{"formula": "AgAuAl2O4 (11-20)", "sg": "P-6m2", "case": "4.3 Å slab", "xc": "hybrid DFT (HSE06)", "CBM depth below vacuum [eV]": 3.21}
{"formula": "MnFeNiGa", "sg": "F-43m", "experiment": "a = 5.799 Å (powder X-ray diffraction)", "xc": "DFT-PBEsol", "unit cell dimension a [Å]": 5.667, "density [g/cc]": 8.728, "mean NN distance [Å]": 2.454, "mean separation ⟨d⟩ between iron and its 8 closest neighbors [Å]": 2.454}
{"formula": "CdHgS2 (1 0 0)", "sg": "P-4m2", "case": "14.5 Å slab", "xc": "hybrid DFT (HSE06)", "CBM depth below vacuum [eV]": 4.65}
{"formula": "Fe3Ga2", "sg": "R-3m", "xc": "DFT-PBEsol", "density of electronic states g(E) within roughly 0.2 eV on either side of the Fermi level [states/eV per atom]": 0.624, "spin polarisation in the vicinity of the Fermi level [%]": -33.19, "max. atomic spin moment m_s [μ_B]": 2.258}